Calculations on trigonal ZnMgSe₂ (P3m1, No. 156) with DFT (PBEsol) yield an average volume per atom of 24.2 Å³/atom.
Calculations on NiCuGe (Amm2) with SevenNet-l3i5 (machine-learned potential) yield a lowest Γ-point phonon frequency excluding acoustic modes (imaginary reported as negative) of 39.64 cm-1.
With r2SCAN meta-GGA, we obtain for orthorhombic GaB₃Sb₃As (Pmm2, No. 25) an electron effective mass m* of 0.27 m_e.
With r2SCAN+SOC, we obtain for GaAl3BSb5 (R3m) (remark: doubtful: it includes the strain energy of another functional's geometry) an E_f of -0.03 eV atom⁻¹.
Calculations on tetragonal IrCeSi₃ (I4mm, No. 107) with PBEsol+U (remark: doubtful) yield a magnetic moment per atom of 0.04 Bohr magnetons per atom.
With DFT (PBEsol), we obtain for rhombohedral In₄Sr₂BaO₉ (R32, No. 155) (remark: without LO-TO splitting) a highest optical phonon frequency at Γ of 649 cm-1.
With DFT (PBEsol), we obtain for SiTe2 (I-42d) (+0.8% uniaxial strain along [001]) a lowest Γ-point phonon frequency excluding acoustic modes (imaginary reported as negative) of 40.43 cm-1, a Tr(κ_L)/3 at 300 K of 1.524 W/(m K), a lattice contribution to the thermal conductivity normal to the c axis at 300 K of 1.324 W/(m K), a lattice contribution to the c-axis thermal conductivity at 300 K of 1.922 W/(m K) and a mean phonon thermal conductivity κ_ph at 300 K, excluding phonon-isotope scattering of 1.558 W/(m K).
Calculations on orthorhombic NiSi₂P₃ (Imm2, No. 44) ([100] axis strained by +3%, remaining dimensions unchanged) with SCAN+rVV10 yield a computed bandgap of 0.00 eV.
With DFT (PBEsol), we obtain for rhombohedral GaBiF₆ (R3̄, No. 148) ((112̄0) in-plane biaxial strain of +0.5%) a lowest Γ-point phonon frequency excluding acoustic modes (imaginary reported as negative) of 97.77 cm-1.
With BEEF-vdW, we obtain for Ca2PbSb2 (Immm) a lowest Γ-point phonon frequency excluding acoustic modes (imaginary reported as negative) of 51.40 cm-1.
Calculations on tetragonal Au₂AgY (P4/mmm, No. 123) with PET-OMAD-S (machine-learned potential) yield a compression modulus of 100 GPa.
With HSE06 hybrid DFT, we obtain for tetragonal MgO (P4₂/mnm, No. 136) a lowest Γ-point phonon frequency excluding acoustic modes (imaginary reported as negative) of 112.3 cm-1.
Calculations on triclinic Pt₂IBr₃ (P1, No. 1) (-3% biaxial strain in (001), no Poisson relaxation) with DFT (PBEsol) (remark: doubtful) yield an average ε_∞ of 10.32 and a n_∞ (orientational average) of 3.212.
Calculations on tetragonal In₃HfSc₂ (P4/mmm, No. 123) with DFT (PBEsol) (remark: doubtful: the cells may be in different spin or electronic states, so their differences needn't come from the stated change) yield a N(E) within ~0.4 eV of E_F of 0.829 states/eV per atom.
Experiment gives unstrained Co2FeGe (full-Heusler, Fm-3m) a saturation moment per atom of 1.385 μB. With DFT (PBEsol), we obtain for Heusler Co₂FeGe ([111] axis strained by +1.6%, remaining dimensions unchanged) a magnetic moment per atom of 1.37 Bohr magnetons per atom.
Calculations on tetragonal Ag₄NaBr₅ (I4/mmm, No. 139) (+1.6% biaxial strain in (001), no Poisson relaxation) with MACE-MPA-0 (machine-learned potential) (remark: without LO-TO splitting) yield a highest optical phonon frequency at Γ of 135 cm-1.